Within PBEsol, harmonic, La(CN2)I (space group P21/m) is found to have a lowest optical phonon at Γ (negative if imaginary) by PBEsol of 42 cm⁻¹, a highest phonon at Γ without the LO shift by PBEsol of 2129 cm⁻¹, a lowest phonon among the waves that double the cell (negative if imaginary) by PBEsol of 15 cm⁻¹, a most imaginary phonon (negative, or 0 if there is none) by PBEsol of 0 cm⁻¹, a top of the phonon spectrum by PBEsol of 2192 cm⁻¹ and a mean phonon frequency by PBEsol of 425 cm⁻¹.
La2Th5O13 (space group R-3m, #166) was studied in r2SCAN meta-GGA, where its density equals 9.05 g/cm³, its energy above competing phases equals 2 meV/atom and its cohesive energy equals 7.79 eV/atom.
CuMn2F6 (space group Pbcn, #60) was studied in r2SCAN+U, where its volume equals 12.2 Å³ per atom.
URuSi (space group Pnma, #62) was studied in r2SCAN meta-GGA, where its volume equals 17.7 Å³ per atom.
Y2Se3S (space group Pc, #7) was studied in r2SCAN meta-GGA, where its formation energy equals -1.84 eV per atom.
Within HSE06 with spin-orbit coupling, ThTe2Se (space group P21/m, #11) is found to have an excess of the least direct gap over the band gap with spin-orbit coupling in HSE06 of 0.11 eV.
Within HSE06 hybrid DFT, CsRbTeO3 (space group P-3m1, #164) is found to have a calculated band gap of 4.65 eV.
Within r2SCAN meta-GGA, W2Ir2PtB5 (space group Imm2, #44) is found to have a calculated band gap of 0.00 eV.
Ba3Hf2O7 (space group I4/mmm, #139) was studied in HSE06 hybrid DFT, where its volume equals 15.8 Å³ per atom.
Measurements on Sr(ClO4)2 (phase not stated) find a formation enthalpy of -762.69 kJ/mol (298 K). Within r2SCAN meta-GGA, Sr(ClO4)2 (strontium perchlorate) (space group P-1, #2) is found to have a formation energy of -0.69 eV per atom.
Li4MnFe3O8 (space group C2/m, #12) was studied in r2SCAN+U, where its formation energy equals -1.97 eV per atom.
Within HSE06 hybrid DFT, In2PS (space group P2/m) is found to have a calculated band gap of 1.42 eV.
Within a test of r2SCAN+U+rVV10's magnetic order (no splitting calculated), VOBr2 (vanadium oxydibromide) (space group Imm2, #44) is found to have a mean altermagnetic splitting in HSE06 of 0.000 eV.
CsTaCl6 (cesium hexachlorotantalate) (space group F-43m, #216) was studied in r2SCAN meta-GGA, where its density equals 3.14 g/cm³, its energy above competing phases equals 12 meV/atom and its cohesive energy equals 3.90 eV/atom.
BaCaGa4O8 (space group Imm2, #44) was studied in DFT (PBE), where its density equals 4.80 g/cm³, its energy above competing phases equals -6 meV/atom and its cohesive energy equals 5.02 eV/atom.
Measurements on MgAs4 (P41212) find a volume of 22.91 Å³/atom (diffraction). MgAs4 (space group P41212, #92) was studied in r2SCAN+rVV10, where its volume equals 23.1 Å³ per atom.
ScTh2PS4 (space group Pmc21) was studied in r2SCAN meta-GGA, where its calculated band gap equals 0.26 eV.
Ir3B2 (space group P63/mmc, #194) was studied in r2SCAN meta-GGA, where its net magnetic moment equals 0.00 μB per atom.
Within r2SCAN+U, MnNbSbO6 (space group P-421m, #113) is found to have a largest atomic moment of 4.19 μB, a magnetisation of 0.00 T and a lead of parallel spins over the best other order of -3 meV per magnetic atom.
Ti4CoC3 (space group P63/mmc, #194) was studied in r2SCAN meta-GGA, where its formation energy equals -0.73 eV per atom.
Li2US2 (space group I4/mmm, #139) was studied in DFT (PBE), where its net magnetic moment equals 0.71 μB per atom.
K2CdGe (space group Cmcm, #63) was studied in r2SCAN meta-GGA, where its density equals 3.25 g/cm³, its energy above competing phases equals -30 meV/atom and its cohesive energy equals 1.87 eV/atom.
Ce2Co3Si (space group R-3m, #166) was studied in DFT (PBE), where its shear modulus equals 24 GPa and its Young's modulus equals 67 GPa.
Dy3Mg6Ge5 (space group R-3m, #166) was studied in r2SCAN meta-GGA, where its volume equals 21.9 Å³ per atom.
brannerite-type magnesium metavanadate was studied in r2SCAN+rVV10, where its density equals 3.76 g/cm³, its energy above competing phases equals -11 meV/atom and its cohesive energy equals 5.90 eV/atom.
Within r2SCAN meta-GGA, Ta2V2GaAl (space group Cmcm) is found to have a net magnetic moment of 0.00 μB per atom.
K8Cu3O8 (space group P-1, #2) was studied in r2SCAN meta-GGA, where its volume equals 16.1 Å³ per atom.
Experiment gives SrI2 (Pbca) a formation enthalpy of -136.1 kcal/mol (298 K). SrI2 (strontium iodide) (space group C2/m, #12) was studied in r2SCAN meta-GGA, where its formation energy equals -1.94 eV per atom.
Within r2SCAN meta-GGA, tetragonal barium gadolinium tantalate is found to have a formation energy of -3.43 eV per atom.
Within r2SCAN meta-GGA, Sc5Ga3 (space group Cmcm, #63) is found to have a net magnetic moment of 0.04 μB per atom.
SrAc2SeF6 (space group P-3m1, #164) was studied in r2SCANh, where its volume equals 17.9 Å³ per atom.
Within r2SCAN meta-GGA, SrRuSbO6 (space group P-31m) is found to have a formation energy of -1.87 eV per atom.